Computed values

## ε-InSe (space group No. 187), manganese atom occupying an indium lattice site (site 1 of 2), site fraction 1/16
HSE06+D3(BJ) results
calculated widest gap near the Fermi level: 0.609 eV
calculated gap between filled and empty levels: 0.083 eV
net spin moment of the cell: 4 μB
largest spin moment on one atom: 4.337 μB
experimental value: undoped InSe (P-6m2): band gap = 1.31 eV (4 K, near-band-edge photoluminescence peak)

## cubic Mn-Rh-Ni-Al compound MnRhNiAl (space group No. 216)
PBEsol results
largest spin moment on one atom: 3.431 μB

## Na5NpO6 (space group C2/m), neutral Na vacancy (site 2 of 3), 36-atom cell, from the pure elements
r2SCAN results
formation energy: 4.3 eV

## rhombohedral HfSe2 (hafnium selenide) (space group No. 166), two-dimensional (2D) nanosheet, 1-layer
HSE06+D3 results
ionization energy: 6.1 eV

## (110)-oriented cubic Mg-Y-Hg-Tl compound MgYHgTl surface (space group No. 216), 15.3 Å thick
LDA results
remark: doubtful: it includes the strain energy of another functional's geometry
surface energy: 0.9 J/m2

## ZrTiN (space group C2/m), (010) surface, 6.3 Å film
r2SCAN results
mean distance to the nearest neighbour: 2.034 Å
distance between the film's outermost nuclei: 4.700 Å
shortest distance between two atoms: 1.924 Å

## (100)-oriented tetragonal TbOCl surface (space group No. 129), 3.9 Å thick
N12-SX results
net magnetic moment: 2.0 μB/atom

## orthorhombic RuB2, indium atom occupying a ruthenium lattice site, site fraction 1/8
PBEsol results
density of states within about 0.4 eV of the Fermi level: 0.301 states/eV per atom

## tetragonal Zn2GeO4 (space group No. 122)
HSE06+BSE results
reflectance at 589 nm: 10.30 %
refractive index at 589 nm: 1.946
experimental value: Zn2GeO4 (hexagonal, R-3): refractive index = 1.769 (at 589 nm, in the basal plane)

## monoclinic Tl2HfSe3 (thallium hafnium selenide) (space group No. 11), (010) surface plane, 4.0 Å thick
BLYP results
ionization energy: 5.3 eV

## triclinic Cs2AuCuTeSe (space group No. 1)
r2SCAN results
calculated band gap: 1.7 eV

## orthorhombic CsNpCuS3 (cesium neptunium copper sulfide) (space group No. 63)
HISS results
net magnetic moment: 0.5 μB/atom

## orthorhombic CN (space group No. 58), aluminum atom occupying a nitrogen lattice site, site fraction 1/16
M06-SX results
calculated widest gap near the Fermi level: 4.397 eV
calculated gap between filled and empty levels: 4.397 eV

## orthorhombic MgSiN2 (space group Pna21), Be substituting for Mg, 1 in 8
HSE06 results
lattice constant a: 5.243 Å
lattice constant b: 6.375 Å
lattice constant c: 4.935 Å
mean distance from the doped site to its 4 nearest neighbours: 1.897 Å
change in volume per atom: -2.474 %

## (010)-oriented orthorhombic Ti-Ir compound TiIr surface (space group No. 63), 12.2 Å thick
HSE06 results
density of states within about 0.4 eV of the Fermi level: 0.589 states/eV per atom

## monoclinic MnSb4Se7 (space group No. 12), arsenic atom occupying a selenium lattice site (next to 1 Mn and 3 Sb), site fraction 1/21
LDA results
remark: not the ground state
net spin moment of the cell: 14 μB
largest spin moment on one atom: 4.483 μB